Computed values

When orthorhombic Au1 Hf1 Ni2 Zr1 in Cmmm (+2% equibiaxial strain in (001)) is calculated with DFT-PBEsol, the mean atomic volume is 16 Å^3/atom.

We ran SevenNet-l3i5 (machine-learned potential) on tetragonal Ba1 Ca4 Sr4 in I4/mmm and found that its mean atomic volume is 50 Å^3/atom.

In experiments on PbS (Fm-3m) at ambient pressure, the volume is 26.15 Å³/atom (diffraction). We ran r2SCAN+rVV10 on orthorhombic lead(II) sulfide (PbS) in Cmcm (at a pressure of 8 GPa) and found that its mean atomic volume is 23 Å^3/atom.

We ran DFT-HSE06 on orthorhombic Nb4 Ta5 in Fmmm (ε_[010] = -2.25%, uniaxial) and found that its mean atomic volume is 18 Å^3/atom.

We ran PET-OMAD-S+D3(BJ) (machine-learned potential) on orthorhombic C2H6Br5SeTa in Cmc21 (+1.6% equibiaxial strain in (100)) and found that its mean atomic volume is 18 Å^3/atom.

We ran DFT (LDA) on AgAu3Sn in C2/c and found that its mean atomic volume is 18 Å^3/atom.

When tetragonal Cu2 Mg1 O4 Ti1 in I-4 is calculated with DFT-HSE06, the mean atomic volume is 12 Å^3/atom.

We ran SevenNet-l3i5 (machine-learned potential) on monoclinic Co2 Ni3 Pt2 in Cm and found that its mean atomic volume is 12 Å^3/atom.

In experiments on SnTe (Fm-3m), the volume is 31.45 Å³/atom (diffraction). When hexagonal tin(II) telluride (SnTe) in P63/mmc (B4-type starting model) is calculated with DFT-r2SCAN, the mean atomic volume is 40 Å^3/atom.

When cubic Ba1 Ge1 Hg1 Sr1 in F-43m is calculated with DFT-r2SCAN, the mean atomic volume is 32 Å^3/atom.

When rhombohedral Lu2 Mo1 N6 W1 in R3 is calculated with mBEEF, the mean atomic volume is 12 Å^3/atom.

When Ba4PBiSe in I4mm is calculated with DFT-HSE06, the mean atomic volume is 44 Å^3/atom.